First-principles data

Compound & Symmetry & Functional & Volume per atom [A^3/atom] & observed \\
\hline
RuO2 & Pa-3 & revPBE & 10 & RuO2 (P42/mnm): volume = 10.45 Å³/atom (diffraction) \\